Mg3Zn3Al4N8 in C2 was studied in PBEsol, where its cell volume per atom equals 11.2 Å^3/atom.

Experiment gives Sn (I41/amd) a volume of 27.06 Å³/atom (298 K, diffraction). Within PBE, BC8 tin is found to have a cell volume per atom of 33.8 Å^3/atom.

Within PBE, the (010) face of orthorhombic lithium indium selenide in Pna21, orthorhombic (t_film = 12.8 Å) is found to have a ⟨d_NN⟩ of 2.555 Å, a film thickness measured between the outermost atomic centers of 11.20 Å and a minimum atomic pair distance r_min of 2.464 Å.

orthorhombic intermetallic Ag2PdSn in Pmmn, orthorhombic was studied in LDA, where its E_f equals -0.22 eV per atom.